| Formula | Symmetry | Case | Method | Remark | Result | experimental value |
|---|---|---|---|---|---|---|
| Ca2LaO3 | P-3m1 | - | HSE06 hybrid DFT | - | DOS within ~0.2 eV of E_F 0.172 states/eV per atom | - |
| MoAs2 | C2/m | started as C2 | DFT-LDA | - | DOS within ~0.2 eV of E_F 0.373 states/eV per atom | - |
| Ag2Sb | C2/c | - | DFT (PBEsol) | - | DOS within ~0.2 eV of E_F 0.448 states/eV per atom; G_VRH 10.97 GPa; E_VRH 31.65 GPa; unscreened plasma energy averaged over polarisation directions 5.477 eV; product of resistivity and electron mean free path, averaged over directions 12.26 10⁻¹⁶ Ω m²; Poisson's ratio (Voigt–Reuss–Hill average) 0.442 | - |
| C40 TiSi2 | P6222 | - | r²SCAN+rVV10 | - | DOS within ~0.2 eV of E_F 0.379 states/eV per atom | - |
| NbRh7 | Fm-3m | - | HSE06 hybrid DFT | - | DOS within ~0.2 eV of E_F 0.752 states/eV per atom; G_VRH 167.5 GPa; E_VRH 420.6 GPa; elastic stiffness c11 453.9 GPa; elastic stiffness c12 203.4 GPa; elastic stiffness c44 203.4 GPa | - |
| Ti3Zn2Al | P4/mmm | - | HSE06 hybrid DFT | - | DOS within ~0.2 eV of E_F 0.680 states/eV per atom | - |
| 1T-TaSe2 | - | uniaxial ε_[11-20] = +1.6%, ε_⊥ = 0 | HSE06+D3(BJ) | - | DOS within ~0.2 eV of E_F 0.398 states/eV per atom; ⟨v_F⟩ 6.737 10⁵ m/s; strain energy per atom 2.830 meV/atom; uniaxial stress (tension positive) 2.759 GPa | - |
| bcc Ca | - | - | DFT (PBEsol) | - | DOS within ~0.2 eV of E_F 1.693 states/eV per atom; ⟨v_F⟩ 2.982 10⁵ m/s; E − E_fcc 13.98 meV/atom | - |
| Heusler ScCu2In | Fm-3m | - | BLYP | - | DOS within ~0.2 eV of E_F 0.409 states/eV per atom; ⟨v_F⟩ 5.899 10⁵ m/s | - |
| RhPt | Pm-3m | - | DFT (PBEsol) | - | DOS within ~0.2 eV of E_F 1.621 states/eV per atom; ⟨v_F⟩ 3.463 10⁵ m/s; unscreened plasma energy averaged over polarisation directions 7.771 eV; product of resistivity and electron mean free path, averaged over directions 4.748 10⁻¹⁶ Ω m² | - |
| TiPd7 | I4/mmm | under biaxial strain of +1.2% in the (100) plane | HSE06 hybrid DFT | - | DOS within ~0.2 eV of E_F 0.466 states/eV per atom; strain energy per atom 2.493 meV/atom; mean in-plane stress (negative in compression) 2.117 GPa | - |
| Pd2Ag3 | C2/m | - | HSE06 hybrid DFT | - | DOS within ~0.2 eV of E_F 0.216 states/eV per atom | - |
| ScRhAu2 | I4/mmm | - | DFT-LDA | - | DOS within ~0.2 eV of E_F 0.345 states/eV per atom; ⟨v_F⟩ 3.787 10⁵ m/s | - |
| Co2NiCdN | P4/mmm | - | DFT-LDA | - | DOS within ~0.2 eV of E_F 1.144 states/eV per atom; spin polarisation near the Fermi level -43.98 %; largest on-site spin moment 0.873 μB | - |
| CaLaAg2 | Fm-3m | - | DFT (PBEsol) | - | DOS within ~0.2 eV of E_F 0.748 states/eV per atom; ⟨v_F⟩ 4.384 10⁵ m/s | - |
| Sn2Si2CGe3 | Amm2 | ε_[001] = -4.5%, uniaxial | DFT (PBEsol) | doubtful: the k-mesh, or the interpolation on it, may be too coarse | DOS within ~0.2 eV of E_F 0.169 states/eV per atom | - |
| quaternary Heusler CrFeCoGa | F-43m | - | DFT-LDA | - | DOS within ~0.2 eV of E_F 1.164 states/eV per atom; ⟨v_F⟩ 1.108 10⁵ m/s; spin polarisation near the Fermi level 93.27 %; largest on-site spin moment 1.202 μB | - |
| TaAu | P4/mmm | - | DFT (PBEsol) | - | DOS within ~0.2 eV of E_F 0.691 states/eV per atom; ⟨v_F⟩ 6.150 10⁵ m/s | - |
| δ′-NbN | P6_3/mmc | ε_[0001] = +1.6%, uniaxial | BEEF-vdW | - | DOS within ~0.2 eV of E_F 0.208 states/eV per atom; ⟨v_F⟩ 3.961 10⁵ m/s; unscreened plasma energy averaged over polarisation directions 2.881 eV; bare in-plane plasma frequency ω_p,ab 2.701 eV; Drude plasma frequency for light polarized along c 3.209 eV; product of resistivity and electron mean free path, averaged over directions 25.98 10⁻¹⁶ Ω m² | NbN (Fm-3m): plasma energy 10.6 eV (film, ellipsometry), plasma energy 8.89 eV (film, Drude-Lorentz fit to a published dielectric function), plasma energy 9.15 eV (film, Drude-Lorentz fit to a published dielectric function) |
| CoGeN2 | P63/mmc | - | N12 | - | DOS within ~0.2 eV of E_F 0.732 states/eV per atom | - |
| ZnTl2SnSb4 | I-42m | - | DFT (PBEsol) | - | DOS within ~0.2 eV of E_F 0.074 states/eV per atom; G_VRH 18.76 GPa; E_VRH 48.86 GPa; elastic stiffness c11 57.36 GPa; elastic stiffness c12 33.39 GPa; elastic stiffness c13 32.74 GPa | - |
| Co2C | Pnnm | - | r²SCAN+rVV10 | - | DOS within ~0.2 eV of E_F 0.867 states/eV per atom | - |
| ScZn2Al | P4/mmm | - | HSE06 hybrid DFT | - | DOS within ~0.2 eV of E_F 0.500 states/eV per atom; ⟨v_F⟩ 6.670 10⁵ m/s | - |
| SrAuGa2Sn | Imm2 | - | HISS | - | DOS within ~0.2 eV of E_F 0.256 states/eV per atom | - |
| Ba2Mg3Si | R-3m | - | DFT-LDA | - | DOS within ~0.2 eV of E_F 0.639 states/eV per atom | - |
| Ta7Mo | Cmmm | (010) biaxial strain, ε_∥ = -2.4%, ε_⊥ = 0 | TPSS | - | DOS within ~0.2 eV of E_F 1.110 states/eV per atom | - |
| C15 TiCo2 | Fd-3m | under biaxial strain of +3% in the (110) plane | HSE12 | - | DOS within ~0.2 eV of E_F 0.660 states/eV per atom; strain energy per atom 10.69 meV/atom; mean in-plane stress (negative in compression) 8.621 GPa | - |
| TiPtZnIn | F-43m | using the TiNiZnIn cell parameters | SCAN | - | DOS within ~0.2 eV of E_F 0.465 states/eV per atom; ⟨v_F⟩ 3.999 10⁵ m/s | - |
| Sc6Ga2N | Fm-3m | (001) biaxial strain, ε_∥ = +1%, ε_⊥ = 0 | SCAN | - | DOS within ~0.2 eV of E_F 0.916 states/eV per atom | - |
| Z-phase TaCrN | P4/nmm | under biaxial strain of +1.5% in the (001) plane | r²SCAN+rVV10 | - | DOS within ~0.2 eV of E_F 0.366 states/eV per atom; strain energy per atom 11.94 meV/atom; mean in-plane stress (negative in compression) 11.32 GPa | - |
| Ti2In | Cmcm | -2.25% biaxial strain in the (001) plane | HSE06 hybrid DFT | - | DOS within ~0.2 eV of E_F 0.465 states/eV per atom; strain energy per atom 17.27 meV/atom; mean in-plane stress (negative in compression) -7.141 GPa | - |
| Fe5W3 | R32 | - | AM05 | - | DOS within ~0.2 eV of E_F 1.077 states/eV per atom; spin polarisation near the Fermi level -16.77 %; largest on-site spin moment 1.609 μB | - |